Computed values

Crystal, Symmetry, Case, Theory, Remark, Calculated smallest direct gap [eV], measured
Ti2Pt2GaSb(110) surface, #122, thickness t = 10.7 Å, HSE06, -, 0.298, -
Pb3SnO6(11-20) surface, #148, thickness t = 8.9 Å, PBEsol, -, 0.919, -
Ca2PbSnO6(010) surface, #14, thickness t = 8.7 Å, r2SCAN+rVV10, -, 1.316, -
ordered Sn0.5Ge0.25Si0.25(001) surface, #11, H-capped slab of thickness 7.0 Å, PBEsol, -, 0.696, -
TaVO5, P4/n, "(100) surface, 6.8 Å film", HSE06, -, 4.345, -
BaMgS2(001) surface, #62, thickness t = 13.8 Å, r2SCAN, doubtful: the cell's symmetry or starting geometry may have kept it from a lower structure, 2.690, -
GaSiO3(11-20) surface, #162, thickness t = 4.7 Å, HSE06, "doubtful: the cells may differ in a second way, such as a distortion that only some of them made, so their differences needn't come from the stated change", 4.813, -
Na2CN2(100) surface, #12, thickness t = 11.8 Å, sX-LDA, -, 3.144, -
LiCdPSe4, #82, -, r2SCAN, -, 2.489, -
CsSnS3, -, "(110) surface slab, thickness ≈ 7 Å, Se substituted for the outermost S", HISS, -, 3.396, -
ZnWO4, -, "(001) surface slab, film thickness ca. 8 Å, Miller indices {101} in the underlying tetragonal lattice, S substitution at the outermost O positions", HSE12, -, 2.427, -
NaCuBrI, P3m1, "(11-20) surface, 10.8 Å film", HISS, -, 3.797, -
ordered Sn0.5Ge0.5Te(010) surface, #8, thickness t = 6.4 Å, HSE06, -, 0.856, -
La3ScO6, Amm2, "(010) surface, 4.7 Å film", HSE12s+SOC, doubtful: the cell's symmetry or starting geometry may have kept it from a lower structure, 2.183, -
K2Ag2GeSe4, #70, -, PBEsol+D3(BJ), -, 1.101, -
InGa4NAs4(010) surface, #8, thickness t = 7.8 Å, HSE06, -, 1.773, -
InGaTe3, P21/c, -, HSE06, -, 1.381, -
RbScHgBr6, #149, -, optPBE-vdW, -, 2.032, -
CdO, #223, -, r2SCAN, -, 0.566, CdO (Fm-3m): smallest direct gap 2.3 eV (approximate)
Ta2SnO6(110) surface, #12, thickness t = 10.6 Å, HISS, -, 4.205, -
Ag2SO3(001) surface, #14, thickness t = 4.7 Å, HSE06, -, 4.256, "bulk Ag2SO3 (P21/c): optical gap 3.31 eV (powder, UV-vis diffuse reflectance)"
CoAsO4, C2/m, "sheet, 4 layers", LDA, -, 1.098, -
Pb2SnSe3(010) surface, #65, thickness t = 9.1 Å, r2SCAN+rVV10, -, 0.407, "Pb2SnSe3 (alloy, Fm-3m): band gap 0.1 eV (film, doped, 2 K, infrared Landau-level magneto-spectroscopy)"
BaZrNb2O8, #164, -, TASK, -, 5.384, -